When cubic BZO (space group Pm-3m) ((110)-plane biaxial strain: +2%, cell clamped out of plane) is calculated with DFT (PBE), the strain energy per atom is 12.84 meV/atom and the average in-plane stress (tensile positive) is 6.427 GPa.
We ran DFT-LDA on diamond (carbon) and found that its K0 is 469 GPa. Measurements on C (Fd-3m) find a bulk modulus of 444 GPa (diamond, 298 K, isothermal, Reuss, from equation of state).
When Ru3Co (space group P-6m2) is calculated with DFT (PBEsol) (remark: doubtful), the density of states within about 0.2 eV of the Fermi energy is 1.199 states/eV per atom, the average Fermi velocity is 3.618 10⁵ m/s and the near-EF spin polarization is -10.77 %.
We ran DFT-LDA on 4H-germanium (under biaxial strain of +3% in the (0001) plane) and found that its average volume per atom is 22.9 Å^3/atom. As measured, unstrained Ge (Fd-3m) has a volume of 22.63 Å³/atom (298 K, diffraction).
We ran PBEsol+U on LiCrAsI (space group P3m1) and found that its lowest zone-center optical phonon frequency (negative if imaginary) is 84.81 cm^-1.
We ran DFT (PBEsol) on LiCrTiO4 (lithium chromium titanate) (space group Imma) (under biaxial strain of +2.4% in the (010) plane) and found that its first-shell Cr bond distance (max.) is 2.007 Å and its strain perpendicular to the (010) plane is -1.313 %.
We ran DFT (PBE) on ordered Nb0.25Ta0.75Si (space group Pmm2) and found that its average volume per atom is 16.1 Å^3/atom.
We ran DFT-LDA on 2H-copper gallium oxide and found that its mass density is 6.467 g cm⁻³, its average nearest-neighbor distance ⟨dNN⟩ is 1.862 Å, its cell length a is 2.942 Å, its c-axis length is 11.32 Å and its average Ga-site bond length (6 nearest neighbors) is 1.974 Å. Measurements on CuGaO2 (R-3m) find a density of 6.034 g/cm³ (X-ray).